Computed values

| Crystal | Symmetry | System | expt. | Method | Remark | Result |
|---|---|---|---|---|---|---|
| LiSr2ReO6 (100) | I4/m | slab thickness = 11.0 Å | - | DFT-PBEsol | - | mean distance to the nearest neighbour 1.960 Å; distance between the film's outermost nuclei 11.08 Å; shortest distance between two atoms 1.748 Å |
| PtNi2 (100) | I4/mmm | slab thickness = 4.0 Å | - | MEAM (force field) | doubtful: the cell's symmetry or starting geometry may have kept it from a lower structure | surface energy 1.77 J/m² |
| barium disilicide (BaSi2) | P6/mmm | (11-20) facet, slab thickness = 6.2 Å | - | DFT-PBEsol | - | mean distance to the nearest neighbour 2.734 Å; distance between the film's outermost nuclei 4.790 Å; shortest distance between two atoms 2.382 Å |
| Pd2SeTe (11-20) | P-6m2 | slab thickness = 4.1 Å | - | DFT-PBE | - | work function 4.50 eV |
| BiSbSeTe2 | C2/m | 2D slab, 2 ML | - | DFT (LDA) | - | electron affinity 4.80 eV |
| W2Mo (001) | I4/mmm | slab thickness = 4.7 Å | - | BLYP | - | density of states within about 0.2 eV of the Fermi level 1.982 states/eV per atom |
| NaSbTe2 (11-20) | R-3m | slab thickness = 10.9 Å | bulk NaSbTe2 (alloy, Fm-3m): band gap = 0.47 eV | PBE0@PBE | - | computed smallest direct gap 1.558 eV |
| Ga2AsSb | P3m1 | - | - | DFT-PBEsol | doubtful: it includes the strain energy of another functional's geometry | formation energy -0.17 eV per atom |
| Ca3Ag3As2P | P-62c | - | - | PBE0 | doubtful: it includes the strain energy of another functional's geometry | energy of mixing from CaAgP and CaAgAs in the P-62m structure 0.932 meV/atom |
| ScHO2 | Cmc2_1 | 2D slab, 2 ML | - | HSEsol | - | electron affinity 0.91 eV |
| wolframite-type scandium niobate (001) | P2/c | slab thickness = 5.1 Å | - | DFT-PBEsol | - | mean distance to the nearest neighbour 1.886 Å; distance between the film's outermost nuclei 4.185 Å; shortest distance between two atoms 1.807 Å |
| fluorite-type CoSi2 | Fm-3m | - | - | DFT-PBE | - | density of states within about 0.2 eV of the Fermi level 0.341 states/eV per atom; mean Fermi velocity 7.435 10⁵ m/s |
| Ba2SrHfTi2O9 | Cmmm | - | - | DFT-r2SCAN | - | electron effective mass 0.75 electron masses |
| wurtzite aluminum arsenide (11-20) | P6_3mc | slab thickness = 4.0 Å | - | DFT-PBEsol | - | surface energy 0.66 J/m² |
| Ge2SnSiO8 | Immm | - | - | DFT-PBE | doubtful: it includes the strain energy of another functional's geometry | energy of mixing from GeSiO4 and GeSnO4 in the Cmmm structure 32.76 meV/atom |
| Cu2MnSiS4 | Pmn2_1 | - | ordered moment = 4.1 μB (for Mn, give or take 0.1, at 2 K, by neutron diffraction, on a powder) | rSCAN | - | largest spin moment on one atom 4.234 μB |